Crystal & Symmetry & System & experiment & Method & Remark & Atomic volume [Å³ per atom] \\
\hline
wurtzite InP & P63mc & - & InP (F-43m): volume = 25.41 Å³/atom (diffraction) & DFT-PBEsol & - & 25 \\
Cs2HfF6 & P-3m1 & - & volume = 19.65 Å³/atom (diffraction) & PET-OMat-S (machine-learned potential) & - & 21 \\
Co1 Ir1 Ru1 W1 & Pmmm & +0.75% [100] uniaxial strain & - & MACE-MPA-0 (machine-learned potential) & - & 14 \\
C3 Si5 & R3m & P = 2 GPa & - & PBE+D3(BJ) & - & 11 \\
Si2GeSn & Cm & -1% uniaxial strain along [100] & - & MACE-MPA-0 (machine-learned potential) & - & 24 \\
ordered InAs$_{0.25}$Sb$_{0.75}$ & P$\bar{4}$m2 & - & - & DFT-PBEsol & - & 33 \\
F4 In1 Na1 & R$\bar{3}$m & - & - & SCAN & - & 12 \\
Sb2Te3 & R-3m & - & volume = 31.24 Å³/atom (diffraction) & CHGNet 0.3.0+D3(BJ) (machine-learned potential) & - & 32 \\
K3 Rb1 Se1 Te4 & R3m & - & - & DFT-PBE & - & 44 \\
InS & Fm-3m & - & InS (Pnnm): volume = 23.29 Å³/atom (diffraction) & SCAN & - & 22 \\
Cu2 Ni1 & Fm$\bar{3}$m & - & - & SevenNet-l3i5 (machine-learned potential) & - & 14 \\
cubic perovskite barium ruthenium trioxide & - & - & BaRuO3 (R-3m): volume = 13.78 Å³/atom (diffraction) & SevenNet-0 (machine-learned potential) & - & 13 \\
LuCoSn4 & Cmmm & - & - & DFT-PBE & - & 23 \\
SnGeO4 & Pmn21 & - & - & rigid-ion Morse (force field) & - & 11 \\
HfTe2 & P-3m1 & - & - & PBE+D3(BJ) & doubtful & 29 \\
Ag3 Cu3 Sn2 & P4mm & - & - & DFT-r2SCAN & - & 17 \\
Co2Pd & P-3m1 & +1.5% biaxial strain in the (0001) plane & - & DFT (LDA) & - & 12 \\
Ag1 Ga1 Mg2 Se4 & Pmn2$_1$ & +3.6% (010) biaxial strain & - & r2SCAN+D4 & - & 26 \\
HfVS4 & Pc & - & - & PET-OMat-S (machine-learned potential) & - & 18 \\
4H-germanium & P6$_3$/mmc & +2% (0001) biaxial strain & unstrained Ge (Fd-3m): volume = 22.64 Å³/atom (298 K, diffraction) & PW91 & - & 25 \\
δ-WN & P-6m2 & - & volume = 10.23 Å³/atom (diffraction) & rSCAN & - & 10 \\
ordered Sn$_{0.4375}$Si$_{0.5625}$ & P3m1 & - & - & DFT-PBE & - & 26 \\
24R-carborundum & R3m & -1% (0001) biaxial strain & unstrained SiC (24-layer polytype, R3m): volume = 10.37 Å³/atom (diffraction) & Tersoff (force field) & - & 10 \\
SeO2 & P41212 & - & SeO2 (P42/mbc): volume = 14.75 Å³/atom (286 K, diffraction) & r2SCAN+D3(BJ) & - & 14 \\